Calculated properties

At the GGA-PBEsol level, O$_{4}$SiTi [Cmmm] (with the lattice vectors of SnSiO$_{4}$) shows a shear modulus (Hill average) of 123.7 GPa, a Young's modulus (Hill average) of 301.4 GPa, a Poisson's ratio (Hill average) of 0.218, a longitudinal speed of sound in a polycrystal of 9.391 km/s and a transverse speed of sound in a polycrystal of 5.639 km/s.
At the PET-MAD-S 1.6 (machine-learned potential) level, cubic MoO$_{6}$Sr$_{2}$Zn (at p = 5 GPa) (remark: without LO-TO splitting) shows a highest zone-center phonon frequency of 861 cm-1.
According to PET-OMat-S (machine-learned potential), Hf$_{2}$N$_{5}$NbTi$_{2}$ [R3m] has a volume of 10.7 Å³/atom.
At the MACE-MPA-0 (machine-learned potential) level, Co [Fm$\bar{3}$m] shows a bulk modulus of 206 GPa. In the lab, it shows a bulk modulus of 182 GPa (300 K).